First-principles data

When CdZnS2 [P3m1] (P3m1 order with 38% unlike pairs) is calculated with PBE, the calculated energy band gap is 1.3 eV.

We ran LDA on intermetallic SrAl₄ [I4/mmm] ((100) plane strained biaxially by +1.6%) and found that its lowest Γ-point phonon frequency excluding acoustic modes (imaginary reported as negative) is 60.74 cm⁻¹.

When K₃SbS₄ [R3c] is calculated with PET-OMAD-S+D3(BJ) (machine-learned potential), the V/N is 26 Å³ per atom. When K3SbS4 (Cmc21) is measured, the volume is 29.12 Å³/atom (diffraction).

We ran PBE on SnSi₄C₅ [R3m] (pressurized to 12 GPa) (remark: without LO-TO splitting) and found that its highest phonon wavenumber at q = 0 (without LO–TO splitting) is 968 cm⁻¹.

We ran GFN1-xTB (tight binding) on wurtzite SiGe [P63mc] (+1% uniaxial strain along [1-100]) and found that its strain energy per atom is 0.771 meV per atom and its stress along the uniaxial loading direction (positive for tension) is 1.070 GPa.

We ran HSE06@PBE on gallium aluminum nitride (GaAlN₂) [P3m1] and found that its calculated energy band gap is 3.9 eV.

We ran LDA on ScBN₂ [Pna2₁] (remark: doubtful) and found that its mh* (harmonic average over directions) is 3.256 m_e.

When ScYSi₂O₇ [C2] is calculated with GW (G0W0 from PBE), the calculated Eg (direct) is 7.627 eV.

When Li2HSeCl [Imma] is calculated with PBE, the vt (polycrystal) is 1.542 km s⁻¹ and the θD from the mean sound velocity is 186.8 K.

When SnTa3CGe3 [Cm] is calculated with SevenNet-0 (machine-learned potential) (remark: doubtful: it relaxed to a cell whose proportions differ from the given one's by over 8%), the compression modulus is 85 GPa.

When Li2HfO3 [C2/c] is calculated with PBEsol, the formation enthalpy is -2.9 eV per atom. In experiments on it, the formation enthalpy is -1774 kJ/mol (monoclinic, 298 K).

We ran PBE on tetragonal perovskite TiPbO₃ (+3% uniaxial deformation along [100], cell otherwise fixed) and found that its lowest Γ-point phonon frequency excluding acoustic modes (imaginary reported as negative) is 90.05 cm⁻¹.

We ran PBE on VHI [P6₃/mmc] (pressurized to 4 GPa) and found that its V/N is 22 Å³ per atom.

We ran GFN1-xTB (tight binding) on TaW3S8 [Pmm2] (-2% biaxial strain in the (010) plane) and found that its V/N is 16 Å³ per atom.

We ran LDA on Cr₂Hg₄As₃I₃ [Pm] ((100) plane strained biaxially by -0.75%) and found that its D(E) averaged from about 0.4 eV below to about 0.4 eV above EF is 0.246 states/eV per atom, its spin polarization near EF is 72.01 % and its largest atomic spin magnetic moment is 4.254 μB.

When B₂NP [P6̄m2] is calculated with HSEsol, the calculated energy band gap is 0.0 eV.

We ran Stillinger-Weber (force field) on 10H-ZnS ((0001) plane strained biaxially by +0.5%) and found that its strain energy per atom is 0.305 meV per atom and its mean in-plane normal stress in the tension-positive convention is 0.483 GPa.

We ran SevenNet-l3i5 (machine-learned potential) on HfNbCr2Al2C2 [P3m1] and found that its elastic stiffness coefficient c44 is 74.67 GPa, its Poisson's ratio (Voigt–Reuss–Hill average) is 0.317, its polycrystalline longitudinal elastic wave velocity vl is 6.137 km s⁻¹, its vt (polycrystal) is 3.178 km s⁻¹ and its θD from the mean sound velocity is 443.1 K.

When GeSb₂STe₃ [Imm2] is calculated with PBE, the V/N is 31 Å³ per atom.

When Ge₃Si₂C [Cm] is calculated with PBE+rVV10L (remark: doubtful: the cell's symmetry or starting geometry may have kept it from a lower structure), the D(E) averaged from about 0.4 eV below to about 0.4 eV above EF is 0.110 states/eV per atom.

We ran PBE on Ti₂Hf₂C₃N [R3m] and found that its V/N is 11 Å³ per atom.

We ran r2SCAN+D3(BJ)-ATM on HgSrPI [Pmm2] and found that its θD from the mean sound velocity is 173.4 K.

We ran rSCAN on potassium bismuth oxide (KBiO₃) [Pm3̄m] (with the lattice vectors of KNbO₃) (remark: doubtful) and found that its D(E) averaged from about 0.2 eV below to about 0.2 eV above EF is 0.150 states/eV per atom.

We ran r²SCAN on SiGeO4 [P-421m] (remark: doubtful: it includes the strain energy of another functional's geometry) and found that its formation enthalpy is -2.4 eV per atom.

We ran PBE+D3(BJ) on Bi4S3Te3 [Cm] and found that its smallest first-neighbour distance of bismuth is 2.762 Å and its d_max from Bi to its first coordination shell is 3.239 Å.

When strontium nickel manganese oxide (Sr₇Ni₂MnO₁₂) [C2] is calculated with r²SCAN, the largest atomic spin magnetic moment is 3.690 μB.

When HfSnC2 [P3m1] is calculated with PBE, the V/N is 16 Å³ per atom.

When hafnium cobalt nickel silicide (HfCoNiSi₂) [I4̄m2] is calculated with r²SCAN, the magnetization M is 0.2 μ_B/atom.

We ran r²SCAN on h-BN ((0001) plane strained biaxially by -1.5%) and found that its calculated Eg (direct) is 4.303 eV. When BN (hexagonal (h-BN), P63/mmc) is measured, the smallest direct gap is 6.45 eV (film, doped, 300 K, photocurrent excitation spectroscopy).

When intermetallic AgCuNiBi [F4̄3m] (with the lattice vectors of AgCuNiSn) is calculated with PBEsol, the magnetization M is 0.0 μ_B/atom.

When CdHgSTe [R3m] is calculated with Stillinger-Weber (force field), the arithmetic mean of the Voigt and Reuss shear moduli is 21.06 GPa, the polycrystalline Young's modulus (Hill) is 55.10 GPa, the elastic stiffness coefficient c11 is 71.48 GPa, the elastic stiffness coefficient c12 is 30.67 GPa, the elastic stiffness coefficient c13 is 34.74 GPa and the elastic stiffness coefficient c33 is 91.50 GPa.

When InBi₂SbSe₆ [R3m] is calculated with PBE+D3(BJ), the electron effective mass m* is 0.20 m_e.